Formula, Space group, Case, Functional, Remark, Result
wurtzite AlN, -, -, derived from a search for surface states (r2SCAN), may differ on a face or cut of like energy, surface band gap as a percentage of the bulk gap at the semi-local level 67 %
KSnO₂, P-1, -, r2SCAN+rVV10, -, shear modulus G 23 GPa; elastic modulus 58 GPa
RhSiS₃, R-3, -, HSE, -, theoretical E_gap 1.71 eV
La₃GaO₆, Cmc2₁, pH: 7, "a Pourbaix diagram (r2SCAN, with tabulated energies of ions and oxides)", -, "Pourbaix decomposition energy at pH 7 and 1.23 V 0.26 eV atom⁻¹; fraction of non-O, non-H atoms dissolved or released as gas at pH 7 and 1.23 V 75 %; Pilling–Bedworth ratio for the O-containing solids formed at pH 7 and 1.23 V 0.2"
RhPd₇, Fm-3m, -, r²SCAN, -, volumetric mass density 11.82 g/cm³; E_hull (compound itself excluded from the hull) 41 meV/atom; cohesive energy 4.23 eV atom⁻¹; N(E_F) 1.41 per eV per atom
pyrite-type CdS₂(201), Pa-3, -, r²SCAN, -, surface energy γ 0.48 J/m2
Cr₄Al(231), I4/m, -, r²SCAN, -, surface energy γ 2.58 J/m2
CaMg₃Cu(131), Cmmm, -, r²SCAN, -, WF 3.45 eV
Tl₃GdI₆, P2₁/c, -, HSE, -, theoretical lowest direct bandgap 3.66 eV; theoretical E_g^SOC 3.29 eV
SeO₂, P4₂/mbc, -, HSE, -, theoretical E_gap 5.07 eV
AlSbO₃(10-10), R3m, -, r²SCAN, -, surface energy γ 0.92 J/m2
Ge₄Se₃S(210), Pmn2₁, -, r²SCAN, -, surface energy γ 0.17 J/m2
D022 HfAl₃, -, -, r²SCAN, -, formation enthalpy -0.42 eV atom⁻¹
Sc₃ReSi₃, Pnma, -, r²SCAN, the magnetic order is undecided, net spin moment 0.04 μB per atom
K2TeCl4, I4/mmm, -, HSE, -, theoretical lowest direct bandgap 3.10 eV; theoretical E_g^SOC 2.97 eV
Ag₁₆Cd₈GeSi₇S₃₂, Cm, -, r2SCANh, -, atomic volume 22.3 A^3/atom